First-principles data

| Formula | Space group | Theory | Volume [Å³ per atom] | experiment |
|---|---|---|---|---|
| Al32AsP31 | Pm | DFT (r2SCAN) | 20.7 | - |
| Mg2O7V2 | C2/m | DFT (r2SCAN) | 12.0 | Mg2O7V2 (P-1): volume 12.13 Å³/atom (diffraction) |